Calculated properties

With r2SCAN+D3(BJ), we obtain for ZrTaNbMoS8 (space group Cm) (1 + 1 superlattice) an atomic volume of 20 Å³ per atom.

With WC, we obtain for LuCuSi (space group P6_3/mmc) a mean density of states in a window of roughly ±0.4 eV centred on E_F of 0.402 states/eV per atom.

Calculations on 3C-SiC (space group F-43m) with AFQMC yield a bulk modulus B of 230 GPa. As measured, it has a bulk modulus of 221 GPa (zinc-blende (B3, 3C), powder, 300 K, in situ synchrotron XRD).

With DFT-r2SCAN, we obtain for Ba2NiPtRu2Ge4 (space group P-4m2) (2 + 2 superlattice) an atomic volume of 21 Å³ per atom.

Calculations on In4HgSeS2 (space group P2/m) with DFT (LDA) yield a mean density of states in a window of roughly ±0.4 eV centred on E_F of 0.371 states/eV per atom.

Calculations on SrNi2Ge (space group R-3m) with DFT-HSE06 yield a mean density of states in a window of roughly ±0.4 eV centred on E_F of 0.440 states/eV per atom.

Calculations on MoWSiGe3 (space group Cm) (2 + 2 superlattice) with DFT-r2SCAN yield an elastic-constant Debye temperature T_D of 547.1 K.

Calculations on NaLiPbGeBr3Cl3 (space group R3) (2 + 2 superlattice) with GAM yield an atomic volume of 32 Å³ per atom.

With DFT-HSE06, we obtain for Y2SnGe (space group C2/m) (2 + 2 superlattice) an atomic volume of 25 Å³ per atom.

Calculations on Y2Ni2Cu2ZnCd (space group Pc) (2 + 2 superlattice) with DFT-PBEsol yield a calculated bandgap of 0.0 eV.

Calculations on SrPt3B (space group P4mm) with DFT-r2SCAN yield a heat of formation of -0.7 eV per atom.

With DFT-r2SCAN, we obtain for Cs3CuAgI (space group P4/mmm) (1 + 1 superlattice) an atomic volume of 45 Å³ per atom.

With MACE-MPA-0 (machine-learned potential), we obtain for Mn5Fe (space group Cmmm) an elastic-constant Debye temperature T_D of 433.8 K.

With DFT-PBEsol, we obtain for CrFePt6 (space group Pmma) (2 + 2 superlattice) (remark: doubtful) a magnetocrystalline anisotropy energy E_MCA (positive favors an easy axis) of 0.305 meV per atom and a magnetocrystalline anisotropy energy per unit volume (positive values favor an easy axis) of 3.396 MJ/m³.

With PET-OMAD-S+D3(BJ) (machine-learned potential), we obtain for CsAuCl4 (space group C2/c) a heat of formation of -1.1 eV per atom.

With DFT-r2SCAN, we obtain for Ti2CdAu (space group P2_1/m) (2 + 2 superlattice) an average distance between Au and its 14 nearest neighbours of 3.025 Å and an average distance between Cd and its 14 nearest neighbours of 3.049 Å.

With MS-PBEl, we obtain for CeSnO4 (space group P4/nmm) (2 + 2 superlattice) a heat of formation of -2.3 eV per atom.

Calculations on Zr6Al2BC (space group R-3m) (2 + 2 superlattice) with DFT-r2SCAN (remark: doubtful: the average over energy may be far from the value at the Fermi level itself, and can even change the other way) yield a mean density of states in a window of roughly ±0.4 eV centred on E_F of 0.457 states/eV per atom.

Calculations on La2Lu2SiGeO (space group I4mm) (1 + 1 superlattice) with DFT-PBEsol yield a heat of formation of -1.4 eV per atom.

Calculations on a 2D sheet of PbAt2 (two layers, parallel, At over Pb) with rev-vdW-DF2 yield a calculated bandgap of 1.9 eV.

With PET-MAD-S 1.6 (machine-learned potential), we obtain for Ti2Cu3Ag3 (space group P2_1/m) (2 + 2 superlattice) a heat of formation of 0.1 eV per atom.

With DFT-HSE06, we obtain for rock salt magnesium telluride a median energy of optical transitions of 5.109 eV.

With MACE-MPA-0 (machine-learned potential), we obtain for Ni6CuAu (space group P2/m) (1 + 1 superlattice) an atomic volume of 12 Å³ per atom.

With PET-OMAD-S (machine-learned potential), we obtain for Ta2Mo3W3 (space group Pmmn) (2 + 2 superlattice) a Hill-averaged shear modulus G_H of 94.74 GPa, an E_VRH of 252.8 GPa, a VRH Poisson's ratio of 0.334, a polycrystalline longitudinal sound velocity of 4.938 km s⁻¹, a speed of sound (shear waves, polycrystal) of 2.464 km s⁻¹ and an elastic-constant Debye temperature T_D of 326.8 K.

Calculations on InAl2GaAsPSb2 (space group P1) (1 + 1 superlattice) with DFT-HSE06 yield a heat of formation of -0.4 eV per atom.

Calculations on Ba2ScBiN6 (space group P4/mmm) (1 + 1 superlattice) with DFT (LDA) yield a mean density of states in a window of roughly ±0.4 eV centred on E_F of 1.015 states/eV per atom.

With PET-OMat-S (machine-learned potential), we obtain for LaScAg2Cd2P4 (space group P3m1) (1 + 1 superlattice) a bulk modulus B of 75 GPa.

With DFT-r2SCAN, we obtain for MoWPt2Pd2 (space group Pmm2) (1 + 1 superlattice) a heat of formation of -0.2 eV per atom.

Calculations on ZrTiS2 (space group Pmma) (1 + 1 superlattice) with DFT-r2SCAN yield a crystal density of 5.162 g cm⁻³, a mean nearest-neighbor separation of 2.536 Å, a lattice parameter a of 6.761 Å, a length of lattice vector b of 3.336 Å, a c lattice constant of 5.795 Å and an average distance between Ti and its 6 nearest neighbours of 2.528 Å.

With DFT-r2SCAN, we obtain for La2Y2GePTe2 (space group Cmm2) (2 + 2 superlattice) a crystal density of 5.764 g cm⁻³, a mean nearest-neighbor separation of 3.024 Å, a lattice parameter a of 8.715 Å, a length of lattice vector b of 12.34 Å, a c lattice constant of 8.727 Å and an average distance between La and its 6 nearest neighbours of 3.129 Å.

Calculations on Ca4Co3Ir3Pb2 (space group R-3m) (2 + 2 superlattice) with DFT-PBEsol yield an atomic volume of 19 Å³ per atom.

With DFT-PBEsol, we obtain for La2CoNi (space group P-3m1) (3 + 3 superlattice) a heat of formation of -0.2 eV per atom.